Calculated properties

TiNiAg (I4mm) by PBEsol → V/N 14.2 Å³ per atom
Sr5CaSn10 (Amm2) by SevenNet-0 (machine-learned potential) → V/N 31.5 Å³ per atom
VHg2Ga (P4/mmm) by HSE06 → V/N 17.6 Å³ per atom
Sr4Pd4Au4As4BiSb3 (I4mm) by HSEsol → V/N 22.4 Å³ per atom
Al1 Mo1 N3 Zr1 (I4mm) by LDA → V/N 9.9 Å³ per atom
Cu2 Ge1 Se4 Zn1 (Fmm2) by PBEsol → V/N 21.5 Å³ per atom [experimental value: Cu2 Ge1 Se4 Zn1 (I-42m): volume 21.73 Å³/atom (diffraction)]
ZnHg3S2TeSe (Imm2) by PBEsol → V/N 26.8 Å³ per atom
Ag2 Cu21 Ir1 (P2/m) by HSE06 → V/N 12.6 Å³ per atom
Co4Pd3Pt3Ni2 (P1) by EAM (force field) → V/N 13.0 Å³ per atom
S5 Sc6 Se1 (C2/m) by PBEsol → V/N 17.5 Å³ per atom
Ga2 Se1 Te3 Zn1 (P1) by PET-OMat-S (machine-learned potential) → V/N 30.1 Å³ per atom
Al3 La1 Pd4 (C2/m) by r2SCAN → V/N 17.7 Å³ per atom